Calculated properties

- Al4Ag2MoTi [P4/mmm, tetragonal], Ta dopant on a Mo site (Ta_Mo), 1 in 4: DFT (PBE) electronic density of states near the Fermi level (within about 0.4 eV) 0.631 states/eV per atom, spin polarization P close to the Fermi level 20.80 %, net μ$_{spin}$ per cell 7.524 μB, largest local magnetic moment (spin contribution) 1.095 μB
- TlCuZrN$_2$ [P$\bar{4}$m2, #115], neutral V$_\text{Cu}$, 40-atom host supercell, chemical potentials taken from the elemental phases: DFT (PBEsol) formation enthalpy 0.0 eV
- GeSiO$_4$ (001) surface [P2$_1$/c, #14], thickness t = 4.7 Å: DFT (PBE) (remark: doubtful: it includes the strain energy of another functional's geometry) surface energy per unit area 0.8 J m-2
- θ-Al$_2$O$_3$ [C2/m, #12]: hybrid DFT (HSE06) computed E$_g$^dir 6.670 eV; vs experiment: Al2O3 (R-3c): band gap 8.8 eV
- Ba$_3$MgZn$_2$B$_3$O$_9$F$_3$ [R3, #146]: vdW-DF-cx computed band gap E$_g$ 3.9 eV
- MgZnW2O8 [P2]: DFT (PBEsol) computed largest spacing between adjacent energy levels near the Fermi level 2.995 eV, computed gap between the highest occupied and lowest unoccupied levels 2.995 eV
- HgIn$_2$ (100) surface [I4/mmm, #139], thickness t = 6.8 Å: DFT (PBE) E$_{vac}$ − E$_F$ 3.8 eV
- ScGaN$_2$ (010) surface [Pmc2$_1$, #26], thickness t = 11.8 Å: DFT (PBE) CBM depth below vacuum 2.2 eV
- MnCo$_3$ (110) surface [P4/mmm, #123], thickness t = 3.9 Å: WC net magnetic moment μ 2.2 Bohr magnetons per atom
- rhombohedral Sb$_2$Te$_3$ [R$\bar{3}$m, #166], As$_\text{Te}$ (6-fold site), site fraction 1/21: PET-OMAD-S+D3(BJ) (machine-learned potential) substitutional energy 0.5 eV
- Zr$_4$CrN$_5$ [Immm, #71]: DFT (PBEsol) electronic density of states near the Fermi level (within about 0.4 eV) 0.340 states/eV per atom, spin polarization P close to the Fermi level 0.73 %, largest local magnetic moment (spin contribution) 2.201 μB
- L12 LuPd$_3$, neutral V$_\text{Lu}$, 32-atom simulation cell, Lu-rich chemical potentials: DFT (r2SCAN) formation enthalpy 5.6 eV
- CoCuAl$_2$ (110) surface [P4/mmm, #123], thickness t = 10.2 Å: vdW-DF-cx net magnetic moment μ 0.1 Bohr magnetons per atom
- Hf$_3$ZrO$_8$ [I$\bar{4}$2m, #121]: HSE06@PBE computed largest spacing between adjacent energy levels near the Fermi level 6.403 eV, computed gap between the highest occupied and lowest unoccupied levels 6.403 eV
- TiTaSi$_4$ (110) surface [F222, #22], thickness t = 6.2 Å: DFT (LDA) electronic density of states near the Fermi level (within about 0.2 eV) 0.675 states/eV per atom
- FeCo$_5$ [P$\bar{6}$m2, #187]: DFT (PBEsol) computed band gap E$_g$ 0.0 eV
- orthorhombic NiGe [Pnma], (010) surface, 5.2 Å film: DFT (LDA) (remark: doubtful: it includes the strain energy of another functional's geometry) surface energy per unit area 1.8 J m-2
- TaNbTe$_8$ (100) surface [P422, #89], thickness t = 13.0 Å: DFT (PBEsol) surface energy per unit area 0.2 J m-2
- HfSiO$_4$ (110) surface [I4$_1$/amd, #141], thickness t = 7.0 Å: DFT (LDA) CBM depth below vacuum 3.9 eV
- BaAl4, (100) film, about 9 Å thick: revPBE E$_{vac}$ − E$_F$ 3.4 eV
- Pd3PtS4 [Fmmm]: DFT (r2SCAN) Debye temperature from elastic constants 236.1 K
- AlScInN$_3$ [P3m1, #156], neutral V$_\text{Al}$, 24-atom host supercell, chemical potentials taken from the elemental phases: AM05 (remark: doubtful: it includes the strain energy of another functional's geometry) formation enthalpy 7.4 eV
- Li$_2$CuO$_2$ (010) surface [Immm, #71], thickness t = 5.5 Å: DFT (PBEsol) surface energy per unit area 0.7 J m-2
- Al$_8$Se$_5$S$_3$ [P3m1, #156], Sn$_\text{Al}$ (site 5 of 8), site fraction 1/24: r2SCAN+D3(BJ) unit cell dimension a 3.673 angstrom, lattice parameter c 32.46 angstrom, mean dopant-site bond length (CN = 4) 2.632 angstrom, ΔV$_{atom}$/V$_{atom}$ -0.006 %